MgHg3SeTe3 (Amm2) | PET-OMat-S (machine-learned potential) | Θ_D (elastic) 143.7 K
ordered MgSe0.6Te0.4 (Imm2) | PBEsol+D3(BJ) | ΔE_f -1.02 eV/atom
InSnSb2 (Cmmm) | HSE06 (remark: without LO-TO splitting) | highest Γ-point phonon frequency 130 1/cm
Zn2LaCaAs2 (P-3m1) | r²SCAN | polarization-averaged intraband plasma energy 3.072 eV | unscreened plasma energy in the basal plane 3.159 eV | free-carrier plasma energy in the c direction 2.891 eV | product of resistivity and electron mean free path, averaged over directions 21.03 10⁻¹⁶ Ω m² | ρ_0λ within the basal plane 21.81 10⁻¹⁶ Ω m² | ρλ product along [001] 19.63 10⁻¹⁶ Ω m²
rhombohedral BiBa2SbO6 | r²SCAN | static ε_r 30.7
ordered Cd0.2Mg0.8O (I-4m2) | MACE-MPA-0 (machine-learned potential) | shear modulus (VRH average) 39.59 GPa | Hill-averaged Young's modulus 105.3 GPa | elastic stiffness c11 176.2 GPa | elastic stiffness c12 43.74 GPa | elastic stiffness c13 91.13 GPa | elastic stiffness c33 127.7 GPa
ordered Sn0.1Si0.3Ge0.6 (Cm), +2.25% shear strain between [010] and [100] | HSE06 | calculated E_g (direct) 1.178 eV | energy difference ΔE with respect to the unstrained lattice 1.578 meV atom⁻¹ | τ_shear 0.974 GPa
Ag3Ru5 (Amm2), on the lattice of Ru5Rh3 | HSE06 | density of states within about 0.2 eV of the Fermi energy 0.666 states/eV per atom
Co2Sn3Si (Pn-3m) | r²SCAN | density of states within about 0.4 eV of the Fermi energy 0.479 states/eV per atom
PtPdSr2Ge6 (Amm2) | AM05 (remark: doubtful: it includes the strain energy of another functional's geometry) | mixing enthalpy with respect to I4mm SrPdGe3 and I4mm SrPtGe3 1.180 meV atom⁻¹
Al3NiMo2 (R-3m) | r²SCAN | density 6.681 g cm⁻³ | mean nearest-neighbour distance 2.495 Å | lattice parameter along the a axis 5.019 Å | unit cell dimension c 11.33 Å | avg. NN distance at the Mo site (16 neighbors) 2.899 Å
BiLiK2 (Cmcm) | HISS | electron effective mass 0.15 mₑ
BaRuAsO6 (P312) | LDA (VWN) (remark: not the ground state) | calculated E_gap 0.00 eV
GaNiP (F-43m), on the lattice of NiAlP | PBEsol (remark: without LO-TO splitting) | highest Γ-point phonon frequency 253 1/cm
B1 BaTe, +3% biaxial strain in the (110) plane | LAK (remark: without LO-TO splitting) | highest Γ-point phonon frequency 90 1/cm
WTa4C2N3 (P3m1) | PBEsol | elastic stiffness c33 865.3 GPa | elastic stiffness c44 227.3 GPa | isotropic Poisson ratio (VRH) 0.228 | longitudinal sound velocity v_l (polycrystalline) 6.655 km s⁻¹ | polycrystalline transverse sound velocity 3.952 km s⁻¹ | Θ_D (elastic) 591.3 K
Mo2YLaN6 (Amm2), -2.25% biaxial strain in the (010) plane | r²SCAN (remark: doubtful) | static ε_r 26.5
Ca4N2ClI (P-6m2), at 8 GPa | MACE-MPA-0+D3(BJ) (machine-learned potential) (remark: without LO-TO splitting) | highest Γ-point phonon frequency 482 1/cm
Ce3NaRb2S6 (C2/m) | PET-OMat-S (machine-learned potential) | V/N 28.9 Å³ per atom
YMg2Si2 (P4/mmm) | HSEsol | elastic stiffness c33 207.6 GPa | elastic stiffness c44 34.65 GPa | isotropic Poisson ratio (VRH) 0.236 | longitudinal sound velocity v_l (polycrystalline) 6.608 km s⁻¹ | polycrystalline transverse sound velocity 3.886 km s⁻¹ | Θ_D (elastic) 474.7 K
AlLa3S (Pm-3m) | HSE06 (remark: without LO-TO splitting) | highest Γ-point phonon frequency 367 1/cm
CdMnIn2F6 (Fm-3m) | HSE06 (remark: not the ground state) | net spin moment 0.50 Bohr magnetons per atom
PbO (Imm2), -0.8% biaxial strain in the (001) plane | r²SCAN | calculated E_g (direct) 1.971 eV [experiment: unstrained PbO (P4/nmm): smallest direct gap = 2.84 eV (300 K, optical absorption)]
GaLu3N (Pm-3m) | SCAN | V/N 18.9 Å³ per atom